Calculated properties

* Co3Fe (Pm-3m): PBE density ρ 8.694 g/cm³, average distance from each atom to its closest neighbor 2.505 Å, cell parameter a 3.542 Å, mean Co-site bond distance (CN = 12) 2.505 Å
* NbNF (Cmmm): PBE (remark: doubtful: it includes the strain energy of another functional's geometry) ΔHf -1.62 eV per atom
* SiGe (Cm): r²SCAN+rVV10 (remark: doubtful: it includes the strain energy of another functional's geometry) ΔHf 0.01 eV per atom
* InAs (indium arsenide), -2.4% equibiaxial strain in (001), other strain components zero: r²SCAN+D3(BJ) calculated band gap 0.38 eV [experiment: unstrained InAs (cubic, F-43m): band gap 0.36 eV (300 K)]
* AuSb3 (I4/mmm): MACE-MPA-0 (machine-learned potential) volume 25.1 A^3/atom [experiment: AuSb3 (Im-3m): volume 28.09 Å³/atom (diffraction)]
* Fe3GeS4O (P-6m2): HSE06 maximum site-projected spin moment 3.566 μ_B
* TiSiCSn (R3m): rev-vdW-DF2 ΔHf 0.29 eV per atom
* MgZnO2 (Cm): PBEsol ΔHf -2.06 eV per atom
* GeTe (germanium telluride) (P63mc): rVV10 energy per atom referenced to the R3m structure 156.8 meV atom⁻¹
* MoSiC2 (P63mc): r²SCAN+D3(BJ) volume 11.5 A^3/atom
* BaCaMg2O4 (P4/mmm): MACE-MPA-0 (machine-learned potential) Voigt–Reuss–Hill shear modulus 36.62 GPa, isotropic Young's modulus in the Voigt–Reuss–Hill (VRH) scheme 96.45 GPa, elastic stiffness constant C11 197.4 GPa, elastic stiffness constant C12 104.1 GPa, elastic stiffness constant C13 23.90 GPa, elastic stiffness constant C33 134.2 GPa
* ZrSnSe2Te2, two-dimensional structure, uniaxial strain εxx = +4.8%, x ∥ shortest lattice vector: PBEsol (remark: doubtful) energy relative to the unstrained structure 15.02 meV atom⁻¹
* CdZnCl2Br2 (Cm), +1% biaxial strain in the (100) plane: PBE+D3(BJ) energy relative to the unstrained structure 0.952 meV atom⁻¹, average in-plane normal stress (+ tensile, − compressive) 0.737 GPa
* FeNi2TeO6 (R3): PET-OMat-S (machine-learned potential) (remark: not the ground state) elastic stiffness constant C44 72.58 GPa, Poisson's ratio (Voigt–Reuss–Hill average) 0.293, longitudinal sound speed in the polycrystalline material 6.435 km s⁻¹, transverse elastic wave velocity in the polycrystal 3.480 km s⁻¹, ΘD (elastic) 519.6 K
* Na3V6N11 (P4bm), -3% uniaxial strain along [100], other dimensions held: PBEsol electron band mass 1.67 m₀
* CsPbBr2I (Amm2): PBEsol (remark: without LO-TO splitting) ω_max(Γ) 99 1/cm
* Zn3O2S (Imm2), at 3 GPa: PBEsol calculated min. direct gap 0.424 eV
* CoNi3Ge2Si2 (Pm), +0.8% (010) biaxial strain: PBE volume 12.9 A^3/atom
* W3Ru3AlSi2 (P-62m), at 2 GPa: PBE cell parameter a 6.136 Å, lattice constant c 3.983 Å, density ρ 11.99 g/cm³, average distance from each atom to its closest neighbor 2.462 Å, minimum distance from W to its nearest neighbors 2.684 Å, longest W–neighbour distance in the first coordination sphere 3.385 Å
* Mo4TiN5 (R-3m): SevenNet-l3i5 (machine-learned potential) volume 10.2 A^3/atom
* Zn5S3Se2 (R3m), at 3 GPa: PBEsol calculated band gap 1.61 eV
* HfAuGe (I4/mmm): PBE DOS within ~0.2 eV of EF 0.267 states/eV per atom
* AlSc3O6 (R3), ε_[0001] = +3%, uniaxial: HSE06 calculated band gap 6.18 eV
* Ge2NbAsTe5 (P3m1): rev-vdW-DF2 density ρ 6.539 g/cm³, average distance from each atom to its closest neighbor 2.821 Å, cell parameter a 4.002 Å, lattice constant c 17.41 Å, mean Nb-site bond distance (CN = 6) 2.864 Å
* WCoCuAl (Pmm2): LDA DOS within ~0.2 eV of EF 0.585 states/eV per atom, average electron speed at the Fermi level 3.514 10⁵ m/s
* SnGeSe2 (R-3m): PBE cell parameter a 4.141 Å, lattice constant c 20.37 Å, density ρ 5.753 g/cm³, average distance from each atom to its closest neighbor 2.899 Å, minimum distance from Sn to its nearest neighbors 3.003 Å, longest Sn–neighbour distance in the first coordination sphere 3.003 Å
* Hf4Ta3 (Imm2): PET-OMat-S (machine-learned potential) (remark: without LO-TO splitting) ω_max(Γ) 138 1/cm
* Ba2SrTi3O9 (Pm): r2SCAN (remark: doubtful) direction-averaged hole mass mh (harmonic mean) 1.289 m₀
* LaYAl2S6 (R32), +1.2% (0001) biaxial strain: CHGNet 0.3.0 (machine-learned potential) volume 20.4 A^3/atom
* TaSiC2 (P3m1), 38% unlike-species pairs, P3m1 ordering: RPBE (remark: doubtful: it includes the strain energy of another functional's geometry) ΔHf 0.02 eV per atom
* CuPt-type InGaP2: PBE volume 24.1 A^3/atom
* ZrSiGe2 (P3m1): PBE ΔHf 0.28 eV per atom